Calculations on alpha-PbO2-type SnO2 (space group Pbcn) with r2SCAN yield a theoretical band gap of 2.07 eV. In the lab, SnO2 (Pbcn) shows a band gap of 3.74 eV (film, optical transmission).
Calculations on Si7C (space group P-4m2) (-0.8% equibiaxial strain in (110)) with r2SCAN yield a theoretical band gap of 0.00 eV.
Calculations on Ba2CaMgN8 (space group C2) with HSE06 yield a theoretical band gap of 0.00 eV.
Calculations on CsRbV2N4 (space group F-43m) with r2SCAN yield a theoretical band gap of 0.78 eV.
With HSE06, we obtain for Na3Ag2F4Br (space group Cm) a theoretical band gap of 3.32 eV.
Calculations on SrCaAuSb (space group F-43m) with GW (G0W0@HSE06) yield a theoretical band gap of 0.76 eV.
With HSE06+D3, we obtain for Ca2Al2Se5 (space group P-3m1) a theoretical band gap of 1.71 eV.
With HSE06, we obtain for SrAuIn (space group P-1) a theoretical band gap of 0.00 eV.